First-principles data

We ran r2SCAN+rVV10 on UAc2Ca3As6 [C2/m, monoclinic] and found that its shortest U–As distance is 2.78 angstrom, its shortest Ca–As distance is 2.97 angstrom and its shortest Ac–As distance is 3.11 angstrom.

We ran r2SCAN+U on NiLaO3 [R-3c, rhombohedral] and found that its ω_p is 2.53 eV, its v_F,rms is 4.57 ×10⁵ m/s, its ρ_0 × λ is 38.5 ×10⁻¹⁶ Ω m², its minimum unscreened plasma frequency is 2.52 eV, its ω_p,max is 2.54 eV and its resistivity scaling figure of merit ρλ for the best axis is 38.5 ×10⁻¹⁶ Ω m².

We ran r2SCAN+rVV10 on VCeKS4 [P21/m, monoclinic] and found that its volume per atom is 25.2 A^3/atom.

When Pt3Pd3Rh2 [Pmmm, orthorhombic] is calculated with DFT (r2SCAN), the zz component of the Rh electric-field-gradient tensor in its principal axis system is -0.57 ×10²¹ V/m² and the Rh quadrupolar asymmetry parameter η_Q is 0.67.

We ran DFT (r2SCAN) on NiCa2Si2 [C2/m, monoclinic] and found that its ħω_p (intraband, unscreened) is 3.59 eV, its smallest eigenvalue of the unscreened plasma frequency tensor is 2.34 eV, its first (lowest) plasmon energy is 14.25 eV, its fraction of incident sunlight absorbed by an opaque specimen is 50 %, its luminous transmittance T_lum for a 10 nm thin film is 31 % and its energy width ΔE of the hyperbolic window is 0.00 eV.

We ran hybrid DFT (HSE06) on NaSbP2S6 [P21] and found that its theoretical smallest direct band-gap energy E_g,dir is 3.10 eV, its theoretical E_g^SOC is 2.91 eV and its theoretical minimum direct band gap with spin-orbit coupling is 3.00 eV.

We ran DFT (r2SCAN) on ZnHfCa [P4/nmm, tetragonal] and found that its CIE 1976 lightness is 77, its CIE a* is 3, its CIELAB yellow-blue coordinate b* is 2 and its colour coordinate C* (CIELAB) is 4.

When IrCoSe6 [P-1, triclinic] is calculated with DFT (r2SCAN), the fraction of incident sunlight absorbed by an opaque specimen is 52 %, the luminous transmittance T_lum for a 10 nm thin film is 24 %, the energy width ΔE of the hyperbolic window is 0.00 eV and the avg. Im ε_inter for λ from 800 to 2500 nm is 13.

We ran DFT (r2SCAN) on Heusler InCu2Lu [Fm-3m, cubic] and found that its volume per atom is 17.1 A^3/atom. In the lab, it shows a volume of 17.24 Å³/atom (diffraction).

We ran r2SCAN+U on Np6PuO12 [P-1] and found that its ω_p is 0.50 eV, its v_F,rms is 0.53 ×10⁵ m/s, its ρ_0 × λ is 111 ×10⁻¹⁶ Ω m², its minimum unscreened plasma frequency is 0.25 eV, its ω_p,max is 0.77 eV and its resistivity scaling figure of merit ρλ for the best axis is 52.0 ×10⁻¹⁶ Ω m².

When Pd3Ru3Ta2 [Pmmm, orthorhombic] is calculated with DFT (r2SCAN), the CIE 1976 lightness is 83, the CIE a* is 1, the CIELAB yellow-blue coordinate b* is 0.00 and the colour coordinate C* (CIELAB) is 1.

When AuAgCuMg [P4/nmm, tetragonal] is calculated with DFT (r2SCAN), the reflectance dip wavelength is 420 nm and the reflectance at the local minimum of the reflection spectrum is 37 %.

When W2P3O12 [P21/c, monoclinic] is calculated with r2SCAN+U, the CBM effective mass is 36.00 m_0.

We ran DFT (r2SCAN) on Ni6Ca2As5 [I4/mmm, tetragonal] and found that its mean net atomic charge of Ca from Bader analysis is 1.41 e, its mean net atomic charge of Ni from Bader analysis is 0.02 e and its mean net atomic charge of As from Bader analysis is -0.59 e.

When InRhTi [P4/mmm, tetragonal] is calculated with DFT (r2SCAN), the ΔE_f is -0.56 eV per atom.

When Sn3La6O2 [I4/mmm, tetragonal] is calculated with DFT (r2SCAN), the CIE 1976 lightness is 69, the CIE a* is 4, the CIELAB yellow-blue coordinate b* is -3 and the colour coordinate C* (CIELAB) is 5.

We ran r2SCAN+U+rVV10 on Ti3TeCl7 [P3m1, trigonal] and found that its density of states effective mass for electrons is 5.9 m_0, its effective density of states in the conduction band at 300 K is 3.6e+20 cm^-3, its energy difference from the first conduction band to the next with the same spin is 0.00 eV, its energy offset to the CBM of the other spin channel is 0.50 eV, its effective mass of a hole (m*_h) is 4.0 m_0 and its valence-band density-of-states effective mass is 3.4 m_0.

We ran DFT (r2SCAN) on AlCuRu2Sc4 [R-3m, rhombohedral] and found that its shortest Sc–Cu distance is 2.73 angstrom, its shortest Sc–Ru distance is 2.77 angstrom and its shortest Sc–Al distance is 2.84 angstrom.

When Al2CaBr8 [C2/m, monoclinic] is calculated with r2SCAN+rVV10 shifted to the HSE06 gap, the direct absorption edge (α = 1 μm⁻¹) is 5.45 eV, the theoretical absorption onset energy minus bandgap is 0.22 eV, the direct absorption edge (α = 10 μm⁻¹) is 6.21 eV, the 589 nm absorption coefficient due to k-conserving transitions is 0.00 per μm and the ideal solar cell efficiency for a 0.5 μm thick absorber with direct absorption only is 0.0 %.

When Mg4Au5In [P4/mmm] is calculated with DFT (r2SCAN), the absorption cross section per unit volume of a small sphere in water from 400 to 700 nm is 8.0 μm²/μm³ and the absorption cross section per unit volume of a small sphere in water from 700 to 1350 nm is 1.9 μm²/μm³.

We ran DFT (r2SCAN) on IrLi6CsO6 [R-3m, rhombohedral] and found that its Cs 5p orbital occupancy per atom is 5.8, its centre of gravity of the occupied Cs 5p states with respect to the top of the valence band is -8.68 eV, its Ir 5d orbital occupancy per atom is 6.4, its centre of gravity of the occupied Ir 5d states with respect to the top of the valence band is -4.34 eV, its O 2p orbital occupancy per atom is 5.2 and its centre of gravity of the occupied O 2p states with respect to the top of the valence band is -3.25 eV.

We ran hybrid DFT (HSE06) on RbReH2Cl8 [P-1] and found that its theoretical band gap is 0.96 eV.

When RuMgY3 [Fmmm, orthorhombic] is calculated with DFT (r2SCAN), the magnetization M is 0.04 μ_B/atom.

We ran DFT (r2SCAN) on SnAlPd5 [P4/mmm, tetragonal] and found that its shortest Pd–Sn distance is 2.68 angstrom, its shortest Pd–Al distance is 2.71 angstrom and its NN Pd–Pd separation is 2.71 angstrom.